Calculated properties

MACE-MPA-0 (machine-learned potential) gives KLaNb2O6 (P4/mmm) (remark: without LO-TO splitting) a top zone-centre optical mode of 559 cm^-1.

DFT-r2SCAN predicts that InCu2 (P-3m1, #164) has an E_f of 0.24 eV per atom. In the lab, InCu2 (η, P63/mmc) shows a formation enthalpy of -24 kJ/mol.

PET-MAD-S 1.6 (machine-learned potential) gives hcp Pt (P63/mmc, #194) an atomic volume of 15.5 Å^3/atom. When Pt (Fm-3m) is measured, the volume is 15.09 Å³/atom (diffraction).

EAM (force field) predicts that PdPtNi (P3m1, #156) has an atomic volume of 13.6 Å^3/atom.

DFT (LDA) predicts that HfSiC2 (P-6m2, #187) has an E_f of 0.44 eV per atom.

DFT-PBE predicts that ThCr2Si2-type SrCo2P2 (I4/mmm, #139) has a mass per unit volume of 5.337 g/cm3, a mean NN distance of 2.411 Å, a unit-cell edge length a of 3.789 Å, a c lattice constant of 11.59 Å and an average of the 22 shortest interatomic distances from the Sr site of 3.480 Å. Experimentally, it has a = 3.794, c = 11.61 Å (diffraction).

PBEsol+D3 gives Li6S2HI (C2, #5) (ε_biax = +1.5% in the (001) plane) a hole effective mass (harmonic mean over directions) of 1.121 m_e, a strain-induced change in total energy of 1.394 meV per atom and a mean biaxial stress (tension positive) of 0.806 GPa.

GW (G0W0@PBEsol) gives TiPtSi (F-43m) (+1% uniaxial strain along [001], other dimensions held) a calculated E_g of 1.24 eV.

DFT-PBE gives Al2GaP2As (P3m1, #156) (ε_biax = -1.5% in the (10-10) plane) a hole effective mass (harmonic mean over directions) of 0.214 m_e, a strain-induced change in total energy of 5.002 meV per atom and a mean biaxial stress (tension positive) of -2.440 GPa.

DFT-PBEsol gives MgZnGe2O6 (R3, #146) (ε_biax = +1% in the (0001) plane) an atomic volume of 10.0 Å^3/atom.

DFT-PBEsol gives Ni5Au7AgIn3 (Amm2, #38) a mass per unit volume of 14.12 g/cm3, a mean NN distance of 2.639 Å, a unit-cell edge length a of 9.049 Å, a lattice parameter b of 5.615 Å, a c lattice constant of 9.831 Å and an average of the 12 shortest interatomic distances from the In site of 2.851 Å.

DFT-PBE gives ZrTiGe2Si2 (F222, #22) a unit-cell edge length a of 5.081 Å, a lattice parameter b of 8.679 Å, a c lattice constant of 8.918 Å, a mass per unit volume of 5.751 g/cm3 and a mean NN distance of 2.655 Å.